Simulation summary

1. Ga8BiSe7 (C2/m), close pair: rVV10 (remark: doubtful) pair interaction energy E_int (negative values indicate attraction) -0.361 eV
2. LiFeO2 (lithium iron dioxide) (Cmcm, No. 63): PET-OMat-S (machine-learned potential) atomic volume 9.7 Å³/atom
3. In7NP6 (Imm2), neutral P vacancy (site 3 of 3), 28-atom cell, from the pure elements: HSE06 (remark: doubtful: it includes the strain energy of another functional's geometry) E_form 2.54 eV
4. CuAl2-type iron digermanide, aluminum substituting for iron (Al(Fe)), 1 in 8: PBEsol+DMFT long-time d-shell moment in the paramagnet (maximum over sites) 1.188 μ_B, largest instantaneous d-electron local moment 1.998 μ_B
5. MnNiP (P4/nmm), (001) surface, 11.6 Å film: LDA magnetization M 1.22 μB/atom
6. Pd5Al2 (C2/c, No. 15), platinum substituting for palladium (Pt(Pd)) (12-fold site), 1 in 20: r²SCAN average DOS within approximately ±0.4 eV of the Fermi level 0.344 states/eV per atom
7. TiSbSe4, neutral missing selenium atom (V(Se)) (next to 1 Sb and 2 Ti) in a sheet, 36-atom cell: HSE06 E_vac − EF 5.47 eV
8. RbH2OF(010) slab (Pnma, No. 62), 6.2 Å film: r²SCAN E_vac − E_VBM 6.75 eV
9. CsIrS2(11-20) slab (P63/mmc, No. 194), 7.5 Å film: PBEsol E_vac − E_VBM 3.17 eV
10. BaAg2Al2 (P4/nmm): r²SCAN a-axis length 4.609 Å, unit-cell edge length c 11.20 Å, mass per unit volume 5.684 g/cm³, mean NN distance 2.850 Å, shortest interatomic distance d_min 2.651 Å
11. MgPbF6 (R-3, No. 148), indium substituting for lead (In(Pb)), 1 in 4: r²SCAN a-axis length 5.170 Å, unit-cell edge length c 14.23 Å, average distance from the dopant site to its 6 nearest neighbors 2.073 Å, ΔV/V (per-atom volumes) -0.042 %
12. AuCu4In (F-43m, No. 216), magnesium substituting for indium (Mg(In)), 1 in 4: r²SCAN average DOS within approximately ±0.4 eV of the Fermi level 0.325 states/eV per atom
13. GaAl2Te3 (C2/m, No. 12), cadmium substituting for aluminum (Cd(Al)) (next to 1 Al and 3 Te), 1 in 12: MACE-MPA-0 (machine-learned potential) (remark: doubtful: it includes the strain energy of another functional's geometry) substitution energy 0.37 eV
14. tetragonal strontium titanium trioxide, manganese substituting for titanium (Mn(Ti)), 1 in 8: HSE06 calculated widest band gap in the vicinity of the Fermi level 2.846 eV, calculated E_LUMO − E_HOMO 2.846 eV, net magnetic moment of the simulation cell (spin only) 3 μ_B, maximum local spin moment 2.712 μ_B [measured: SrTiO3 (perovskite, I4/mcm): band gap = 3.25 eV (single crystal, 8 K, time-gated photoluminescence)]
15. FrLi2As(010) slab (Pmmn, No. 59), 14.1 Å film: HISS E_vac − E_VBM 3.04 eV
16. Sr3Cu2Ge3 (Cmcm), (010) surface, 11.4 Å film: WC E_vac − EF 3.08 eV